DFT results

Formula; Space group; System; Method; Remark; Highest zone-center phonon [cm⁻¹]; observed
tetragonal CaFe₂S₄; I4/m, No. 87; -; SevenNet-l3i5 (machine-learned potential); without LO-TO splitting; 483; -
orthorhombic ordered Ga₀.₈In₀.₂Sb; Imm2, No. 44; -; PET-OMAD-S (machine-learned potential); without LO-TO splitting; 212; -
SrAu2InSn; Imm2; -; HSE06; without LO-TO splitting; 171; -
hexagonal Ta₂Ga; P6₃/mmc, No. 194; -; HSEsol+SOC; without LO-TO splitting; 241; -
rhombohedral BaTaN₂; R-3m, No. 166; -; PET-OMat-S (machine-learned potential); without LO-TO splitting; 539; -
Ni2CoIn3; Cmmm; -; MACE-MPA-0 (machine-learned potential); without LO-TO splitting; 212; -
MgAgAs-type TiPtGe; -; at 12 GPa; r2SCAN; without LO-TO splitting; 280; -
orthorhombic InGa₂P₃; Cmc2₁, No. 36; +1.2% (100) biaxial strain; PBEsol; without LO-TO splitting; 369; -
rhombohedral PtCoO₂; R-3m, No. 166; under biaxial strain of +3% in the (10-10) plane, other dimensions fixed; HSE06; without LO-TO splitting; 690; unstrained PtCoO2 (delafossite, R-3m): highest zone-centre phonon 728 cm⁻¹ (A1g, highest of Raman-active modes only, Raman scattering)
rhombohedral ordered Cd₀.₂₅Zn₀.₇₅Se; R3m, No. 160; -1.2% (11-20) biaxial strain; Stillinger-Weber (force field); without LO-TO splitting; 334; -
α-germanium(II) sulfide; -; ε_[001] = -0.8%, uniaxial; r2SCAN+rVV10; without LO-TO splitting; 336; -
monoclinic Ge₄SSeTe₂; Pm, No. 6; -; LDA; without LO-TO splitting; 299; -
orthorhombic SnHf₂SiO₈; Immm, No. 71; -; SevenNet-l3i5 (machine-learned potential); without LO-TO splitting; 775; -
rhombohedral CsPbBr₃ (caesium lead bromide); R-3c, No. 167; under biaxial strain of +3% in the (0001) plane, other dimensions fixed; MACE-MPA-0+D3(BJ) (machine-learned potential); without LO-TO splitting; 142; -
monoclinic Sc₆P₃TeSe₂; C2/m, No. 12; -; PBEsol; without LO-TO splitting; 373; -
hexagonal YVB₄; P6/mmm, No. 191; -; LDA; without LO-TO splitting; 813; -
rhombohedral tungsten(IV) sulfide; -; -; MACE-MPA-0+D3(BJ) (machine-learned potential); without LO-TO splitting; 428; WS2 (P63/mmc): highest zone-centre phonon 438 cm⁻¹ (at 300 K, by infrared reflectance, on a pressed pellet)
tetragonal BaCu₂O₂; I4₁/amd, No. 141; under +3% shear between [100] and [001]; PET-OMat-S (machine-learned potential); without LO-TO splitting; 597; -
orthorhombic La₂P; Pnnm, No. 58; -; HSE12s; without LO-TO splitting; 272; -
trigonal In₂GaAl₃As₆; P3m1, No. 156; -; PBEsol; without LO-TO splitting; 367; -
trigonal Sr₂TeI₂; P-3m1, No. 164; -1% (0001) biaxial strain; LDA; without LO-TO splitting; 159; -
cubic MnAu₂Ga; Fm-3m, No. 225; ε_[110] = +2.4%, uniaxial; HSE06; without LO-TO splitting; 172; -
rhombohedral Cd₃ZnSeTe₃; R3m, No. 160; -; HISS; without LO-TO splitting; 218; -
monoclinic Pb₂Cd₂S₃Te; Pm, No. 6; -; LDA; without LO-TO splitting; 296; -